Task: estimate the WC result for a sheet of WTe2.
Answer: electron affinity 3.7 eV

Q: What does SevenNet-l3i5 (machine-learned potential) give for Pd₈In₂Se (P4/mmm) (shear strain of +4.5% between the [100] and [001] directions)?
A: The energy relative to the unstrained cell is 5.041 meV/atom and the shear stress is 2.150 GPa.

Task: estimate the r²SCAN result for Ca₃SnSe₄ (Pmmm).
Answer: theoretical smallest direct gap 1.637 eV

Q: What does GGA-PBEsol give for YSc2AlN4 (I-4m2)?
A: The theoretical band gap is 0.3 eV.

Task: estimate the GGA-PBE result for SrAl2HfO6 (P4/mmm) (remark: doubtful: it includes the strain energy of another functional's geometry).
Answer: formation energy -3.0 eV/atom

Task: estimate the PET-MAD-S 1.6 (machine-learned potential) result for ScGa₂AlN₄ (P-42m).
Answer: elastic constant C44 120.1 GPa

Q: What does GGA-PBE give for TaMnFe₄ (P6₃mc)?
A: The theoretical band gap is 0.0 eV.

Task: estimate the rSCAN result for Li₆CdIn₅ (P3m1) (remark: doubtful).
Answer: density of states within about 0.4 eV of the Fermi level 0.136 states/eV per atom

Task: estimate the GGA-PBE result for a free-standing 2D crystal of HfTiSe₂Te₂ (+1.5% uniaxial strain along the shortest lattice vector).
Answer: lattice constant a 3.820 Å, lattice constant b 6.500 Å, mean distance to the nearest neighbour 2.672 Å, height between the outermost atoms 3.332 Å, shortest distance from Hf to its first shell of neighbours 2.629 Å and longest distance from Hf to its first shell of neighbours 2.912 Å

Task: estimate the GGA-PBEsol result for L12 Pt3Ag (Pm-3m) (remark: doubtful).
Answer: mean Fermi velocity 4.034 10⁵ m/s

Task: estimate the HSE result for KInBrI (R3m) (at p = 1.5 GPa).
Answer: theoretical band gap 3.2 eV

In experiments on Si3N4 (P63/m), the volume is 10.40 Å³/atom (295 K, diffraction).
Task: estimate the PBE+D3(BJ) result for willemite-II Si₃N₄.
Answer: volume 10 Å³/atom

Experiment gives Mg2SiO4 (Pnma) a volume of 10.34 Å³/atom (296 K, diffraction).
Task: estimate the SevenNet-0+D3(BJ) (machine-learned potential) result for Mg₂SiO₄ (P-3m1).
Answer: volume 10 Å³/atom

In experiments on RbI (Fm-3m), the volume is 49.21 Å³/atom (diffraction).
Q: What does PBE+D4 give for NaCl-type RbI?
A: The volume is 50 Å³/atom.

Task: estimate the r²SCAN result for Nb₄P₂O (P-6m2).
Answer: formation energy -1.0 eV/atom

Task: estimate the GGA-PBE result for Na₄PtO₄ (I4/m).
Answer: formation energy -1.2 eV/atom

Q: What does GGA-PBEsol give for CdHgTe₂ (R3m) (under uniaxial strain of -1% in the [1-100] direction)?
A: The lattice constant a is 4.576 Å, the lattice constant c is 45.10 Å, the density is 6.872 g/cm³, the mean distance to the nearest neighbour is 2.812 Å, the shortest distance from Hg to its first shell of neighbours is 2.814 Å and the longest distance from Hg to its first shell of neighbours is 2.823 Å.

Q: What does GGA-PBE give for rock-salt InTe ((001) in-plane biaxial strain of +1%)?
A: The density of states within about 0.2 eV of the Fermi level is 0.512 states/eV per atom, the energy relative to the unstrained cell is 1.275 meV/atom and the mean in-plane stress, positive in tension is 0.653 GPa.

Q: What does PET-MAD-S 1.6 (machine-learned potential) give for α-CsCl (Pm-3m) (under biaxial strain of +1.5% in the (111) plane, other dimensions fixed)?
A: The energy relative to the unstrained cell is 2.809 meV/atom and the mean in-plane stress, positive in tension is 0.674 GPa.

Task: estimate the LDA result for ScInN₂ (R-3m).
Answer: volume 11 Å³/atom

Task: estimate the PET-MAD-S 1.6 (machine-learned potential) result for Ga2In3As5 (R3m).
Answer: formation energy -0.4 eV/atom

Q: What does GGA-PBEsol give for Ni₂Ge (P6₃/mmc)?
A: The density of states within about 0.2 eV of the Fermi level is 0.600 states/eV per atom.

Task: estimate the GGA-PBEsol result for PbSi₃C₂Ge₂ (Pmm2).
Answer: density 5.376 g/cm³, mean distance to the nearest neighbour 2.079 Å, lattice constant a 3.118 Å, lattice constant b 3.318 Å, lattice constant c 13.76 Å and mean distance from the Pb site to its 2 nearest neighbours 2.392 Å

Q: What does rSCAN give for GaAlAsSb (R3m)?
A: The theoretical smallest direct gap is 0.629 eV.